Compound  Symmetry  System  Method  Remark  Cell volume per atom [Å^3/atom]  experiment
CuTiSc2  P4/mmm  -0.5% uniaxial strain along [001]  PBEsol  -  18.1  -
Ga4Ta2Sc  I4/mmm  -  HSE06  -  17.2  -
Ni2Se  Cmcm  +1% uniaxial strain along [001]  r2SCAN+rVV10  -  15.3  -
C8H10Sb2  P2_1/c  -  CHGNet 0.3.0+D3(BJ) (machine-learned potential)  doubtful: it relaxed to a cell whose proportions differ from the given one's by over 8%  9.5  -
Ir3Fe  P6_3/mmc  -  PET-OMat-S (machine-learned potential)  not the ground state  13.9  -
Ag4HfSc5  P4/mmm  -  r2SCAN+rVV10  -  20.3  -
Ti2W3Ta3  Immm  at 4 GPa  PET-OMAD-S (machine-learned potential)  -  16.1  -
AlGa3Se2S2  P3m1  -1.2% uniaxial strain along [1-100]  rev-vdW-DF2  -  23.2  -
Sn3CuAgAu7  Imm2  +2.4% uniaxial strain along [010]  r2SCAN  -  18.6  -
Ti3SbO2  P-3m1  at 9 GPa  PET-OMat-S (machine-learned potential)  -  12.4  -
tetragonal perovskite barium metatitanate  -  -  HSE06  -  12.9  volume 12.85 Å³/atom (diffraction)
AlNa2BO4  I-4  -  PBEsol  -  10.4  -
Cu4Al3  R3  -  r2SCAN  -  12.8  -
Cu3CoSc4  P4/mmm  -3.6% biaxial strain in the (001) plane  PBEsol  -  15.6  -
RhPbF6  R-3m  -  r2SCAN  -  13.3  -
Hf4Se5S3  Pm  Pm order with 46% unlike pairs  rVV10  -  25.0  -
GaMn5  Cmmm  -0.5% biaxial strain in the (001) plane  MACE-MPA-0 (machine-learned potential)  doubtful: it relaxed to a cell whose proportions differ from the given one's by over 8%  11.8  -
Li10GeP2S12  P4_2mc  -  r2SCAN  -  19.4  -
Zn6GaAl  Cmmm  P4/mmm order  PBEsol  -  14.8  -
Al5W  R32  -  r2SCAN  -  15.1  -
Nb3WS7Te  Pm  -  r2SCAN+rVV10  -  20.3  -
RhCo2PdO6  R3  R3 order with 75% unlike pairs  CHGNet 0.3.0 (machine-learned potential)  -  10.7  -
1T-moly disulfide  -  at 2 GPa  GFN1-xTB (tight binding)  doubtful: it relaxed to a cell whose proportions differ from the given one's by over 8%  17.4  MoS2 (R3m) at ambient pressure: volume 17.61 Å³/atom (diffraction)
Cu2InLaCa2Se6  Pm  -  r2SCAN  -  24.7  -
Ni3Co5  Cmmm  +2.25% uniaxial strain along [100]  PET-OMat-S (machine-learned potential)  -  10.9  -
C6N6O3  P2_1  at 2 GPa  rVV10  -  11.4  -
Zr2SrBa3S4Te4  Amm2  -  PBEsol  -  30.1  -
tetragonal silver indium disulfide  -  -0.5% uniaxial strain along [110]  HSE06  -  24.7  unstrained AgInS2 (I-42d): volume 24.16 Å³/atom (diffraction)
RhIn2  Fmmm  -  PET-OMat-S (machine-learned potential)  -  21.9  -
Ge2BiSbTe6  Cm  -  r2SCAN  -  32.4  -
CuPt2Co  P4/mmm  -  BEEF-vdW  -  13.9  -
Ge2Si3  Imma  -1% biaxial strain in the (010) plane  MACE-MPA-0 (machine-learned potential)  -  21.1  -